[r2SCAN+D4] monoclinic As2TeSe2 in Cm, monoclinic: calculated bandgap = 0.80 eV; vs measured: As2TeSe2 (amorphous): optical gap 1.01 eV (optical absorption edge)
[r2SCAN+U] tetragonal NaMnO2 in P4/mmm, tetragonal: G = 68.1 GPa, Young's modulus = 169 GPa
[r²SCAN] orthorhombic K3Ni2O4 in Cmcm, orthorhombic: largest local moment = 0.36 μB, μ0M = 0.08 T, absolute value of the spin polarization at EF = 100 %, magnetic energy difference ΔE = E_other − EFM (lowest-energy other order) = 0.0 meV per magnetic atom
[r2SCAN+U] monoclinic Fe2Rh3O8 in C2/m, monoclinic: heat of formation = -1.25 eV atom⁻¹
[r2SCAN+rVV10] KB3O5 in C2/c: calculated bandgap = 5.31 eV
[PBE] Heusler GdAu2In: atomic volume = 22.0 A^3/atom; vs measured: volume 20.89 Å³/atom (diffraction)
[r2SCAN+rVV10] LiCaAs in P63/mmc: net magnetic moment μ = 0.00 Bohr magnetons per atom
[r2SCAN+D4] trigonal ordered Ge2I0.5Cl0.5 in P3m1, trigonal: heat of formation = -0.27 eV atom⁻¹
[r²SCAN] tetragonal NaOH in I4_1md, tetragonal: G = 20 GPa, Young's modulus = 53 GPa
[HSE06] orthorhombic ordered Sr0.5Ca0.5Co2As2 in Cmmm, orthorhombic: calculated bandgap = 0.00 eV
[r²SCAN] tetragonal Ca3LaSbTe3 in P4/nmm, tetragonal: net magnetic moment μ = 0.00 Bohr magnetons per atom
[r2SCAN+rVV10] monoclinic Rb2TcI6 in P2_1/c, monoclinic: calculated bandgap = 1.18 eV
[HSE06] monoclinic Li2SiO3 in Cc, monoclinic: calculated bandgap = 7.15 eV
[r²SCAN] tetragonal Zr8B3 in I4/mmm, tetragonal: net magnetic moment μ = 0.34 Bohr magnetons per atom
[r²SCAN] tetragonal LuYZr2N4 in P4/mmm, tetragonal: atomic volume = 12.9 A^3/atom
[r²SCAN] hexagonal U2Ni3Be in P6_3/mmc, hexagonal: atomic volume = 13.9 A^3/atom
[r2SCAN+U+rVV10] monoclinic MnRe2O8 in C2/m, monoclinic: atomic volume = 14.5 A^3/atom
[r2SCAN+D4] AlOF in Pmn21: net magnetic moment μ = 0.00 Bohr magnetons per atom
[r²SCAN] rhombohedral SrNb2V2O11 in R-3m, rhombohedral: atomic volume = 15.0 A^3/atom
[r²SCAN] orthorhombic Ca2Ni3Ge2 in Pmma, orthorhombic: heat of formation = -0.51 eV atom⁻¹
[r²SCAN] tetragonal Mg(BF4)Br in P4_2/ncm, tetragonal: net magnetic moment μ = 0.00 Bohr magnetons per atom
[r²SCAN] LaPtZnSi2 in I4mm: D_calc = 8.06 g/cc, cohesive energy Ec = 4.91 eV atom⁻¹, N(EF) = 0.258 per eV per atom
[r²SCAN] cubic Gd3GaBr3 in Pm-3m, cubic: D_calc = 6.46 g/cc, energy above the convex hull of competing phases = 23 meV per atom, cohesive energy Ec = 4.15 eV atom⁻¹, N(EF) = 0.29 per eV per atom
[PBE] tetragonal Ag2MnF6 in P4_2/mnm, tetragonal: atomic volume = 15.5 A^3/atom